AgCuTi$_2$ (No. 156) by SevenNet-0 (machine-learned potential) => Hill shear modulus 17.05 GPa, polycrystalline Young's modulus (Hill) 48.62 GPa, elastic constant C$_{11}$ 112.1 GPa, elastic constant C$_{12}$ 96.57 GPa, elastic constant C$_{13}$ 103.2 GPa, elastic constant C$_{33}$ 193.9 GPa
3C-SiC (F-43m) by GFN1-xTB (tight binding) => conduction-band effective mass 0.43 m₀; vs experiment: electron mass 0.31 m_e (zincblende)
rutile IrO$_2$ by PBEsol => electronic DOS in a window of about ±0.2 eV centered on the Fermi energy 0.468 states/eV per atom, direction-averaged ω$_p$ 3.961 eV, free-carrier plasma energy in the ab plane 4.276 eV, c-axis unscreened plasma energy 3.241 eV, product of resistivity and electron mean free path, averaged over directions 11.81 10⁻¹⁶ Ω m², resistivity–mean free path product in the basal plane 10.55 10⁻¹⁶ Ω m²
VCd3 (I4/mmm) by r²SCAN => net magnetic moment μ 0.82 μ_B/atom
antifluorite Rb$_2$Se, -1.2% biaxial strain in the (001) plane by PET-MAD-S 1.6 (machine-learned potential) => elastic strain energy 1.242 meV atom⁻¹, average of the two in-plane principal stresses (tension taken as positive) -0.371 GPa
Ni3Hf2S2 (R-3m) by PBEsol => elastic constant C$_{33}$ 288.4 GPa, elastic constant C$_{44}$ 53.85 GPa, VRH Poisson's ratio 0.334, longitudinal wave velocity of the polycrystalline aggregate 4.864 km/s, polycrystalline shear wave velocity 2.429 km/s, Debye temperature from elastic constants 334.9 K
AgSn (No. 164) by r²SCAN (remark: doubtful) => average v$_F$ 10.68 10⁵ m/s
Ge$_2$STe (No. 160), -0.75% biaxial strain in the (0001) plane by PBE0@PBE => calculated bandgap energy 1.30 eV
TaHfC$_2$ (No. 123), on the lattice of TaNbC2 by PBEsol => average nearest-neighbor distance ⟨d$_{NN}$⟩ 2.221 angstrom, average distance from the Hf site to its 6 nearest neighbors 2.223 angstrom
ZnSe, at 0.5 GPa by PBE => hole eff. mass (directional harmonic avg.) 0.220 m₀; vs experiment: ZnSe (zincblende, F-43m) at ambient pressure: hole mass 0.6 m_e (300 K)
CsCl-type ScCu by PET-MAD-S 1.6 (machine-learned potential) => V/N 17.1 A^3/atom; vs experiment: volume 17.26 Å³/atom (diffraction)
ScYAl$_2$N$_4$ (No. 99) by PBEsol => lowest optical-branch frequency at the BZ center (negative for an imaginary mode) -186.1 1/cm
C (No. 227), +0.8% biaxial strain in the (001) plane by PBEsol => ρ 3.498 g cm⁻³, average nearest-neighbor distance ⟨d$_{NN}$⟩ 1.547 angstrom, smallest first-neighbour distance of carbon 1.547 angstrom, maximum distance from C to its first-shell neighbors 1.547 angstrom, out-of-plane strain normal to (001) -0.211 %; vs experiment: unstrained C (diamond, Fd-3m): density 3.52 g/cm³ (natural)
Mg$_3$ZnO$_4$ (No. 123), -1.6% biaxial strain in the (001) plane by HSE06 => calculated bandgap energy 4.47 eV
CuY (No. 221) by PBEsol => V/N 20.0 A^3/atom
Ta$_2$VWC$_2$ (No. 156) by optB88-vdW => electronic DOS in a window of about ±0.2 eV centered on the Fermi energy 0.410 states/eV per atom
tetragonal YC$_2$ (No. 139), at 6 GPa by r²SCAN => electronic DOS in a window of about ±0.2 eV centered on the Fermi energy 0.238 states/eV per atom, average v$_F$ 9.915 10⁵ m/s, direction-averaged ω$_p$ 7.220 eV, free-carrier plasma energy in the ab plane 6.665 eV, c-axis unscreened plasma energy 8.217 eV, product of resistivity and electron mean free path, averaged over directions 10.18 10⁻¹⁶ Ω m²
NbRuSi (No. 216) by MACE-MPA-0 (machine-learned potential) (remark: without LO-TO splitting) => highest optical phonon frequency at Γ 271 1/cm
gamma-TiAl (P4/mmm), at 15 GPa by r²SCAN => calculated bandgap energy 0.00 eV; vs experiment: TiAl (phase not stated) at ambient pressure: band gap 0 eV (metallic, no gap)
Pt$_2$CuAl (No. 123) by PBEsol (remark: without LO-TO splitting) => highest optical phonon frequency at Γ 264 1/cm
cubic SrF$_2$, -0.8% biaxial strain in the (001) plane by PBEsol => elastic strain energy 1.149 meV atom⁻¹, average of the two in-plane principal stresses (tension taken as positive) -1.119 GPa
Rb$_3$KF$_4$ (No. 221) by PBEsol => conduction-band effective mass 0.48 m₀
Li$_2$CaGeO$_4$ (No. 121) by PBEsol => unit-cell edge length a 5.120 angstrom, lattice constant c 6.569 angstrom, ρ 3.676 g cm⁻³, average nearest-neighbor distance ⟨d$_{NN}$⟩ 1.892 angstrom, smallest first-neighbour distance of oxygen 1.772 angstrom, maximum distance from O to its first-shell neighbors 1.955 angstrom; vs experiment: a = 5.141, c = 6.595 Å
ScInN$_2$ (No. 115), +2.4% uniaxial strain along [001], other dimensions held by r²SCAN => calculated minimum vertical band gap 2.208 eV
TiRu$_2$Cu (No. 123) by PBEsol => lowest optical-branch frequency at the BZ center (negative for an imaginary mode) 65.33 1/cm
D019 Ti$_3$Sn by PBEsol => electronic DOS in a window of about ±0.2 eV centered on the Fermi energy 1.024 states/eV per atom
L10 NiCu by PBEsol => ρ$_{0λ}$ along c 8.604 10⁻¹⁶ Ω m²
Ca$_2$ZnN$_2$ (No. 139), at 8 GPa by PBE (remark: without LO-TO splitting) => highest optical phonon frequency at Γ 697 1/cm
LuVS4 (I41/amd) by r²SCAN => V/N 23.2 A^3/atom
wurtzite ZnO (P63mc) by LDA => hole eff. mass (directional harmonic avg.) 0.509 m₀; vs experiment: hole mass 0.59 m_e (overall value)
Cu$_2$O (No. 224), at 16 GPa by GW (G₀W₀@PBE) => calculated minimum vertical band gap 0.826 eV; vs experiment: Cu2O (Pn-3m) at ambient pressure: band gap 2.17 eV
CsBr$_2$F (No. 123), +1% biaxial strain in the (001) plane by AM05 => V/N 34.4 A^3/atom